DFT results

* wurtzite GaN (P63mc), +3% biaxial strain in the (10-10) plane: PET-MAD-S 1.6 (machine-learned potential) average volume per atom 11.9 Å^3/atom; vs lab value: unstrained GaN (P63mc): volume 11.52 Å³/atom (diffraction)
* Zr2CuB2 (Cmmm): HSE12s calculated E_gap 0.00 eV
* YMo2B6 (P6/mmm): PBEsol+DMFT calculated E_gap 0.00 eV
* ordered NaCd0.5Zn0.5P (P-6m2): DFT (r2SCAN) average volume per atom 21.3 Å^3/atom
* CsF2 (I4/mmm): hybrid DFT (HSE06) (remark: without LO-TO splitting) maximum zone-center phonon frequency (no LO-TO splitting) 306 cm-1
* tetragonal silicon disulfide, [110], [001] shear strain component = +3.38%: hybrid DFT (HSE06) calculated E_gap 4.23 eV
* Pd3In2 (I4/mmm), cell parameters taken from Pd3Al2: DFT (LDA) calculated E_gap 0.00 eV
* cristobalite-type aluminum phosphate (I-4), -2% (001) biaxial strain: MS-PBEl average volume per atom 15.7 Å^3/atom; vs lab value: unstrained AlPO4 (P3121): volume 12.86 Å³/atom (diffraction)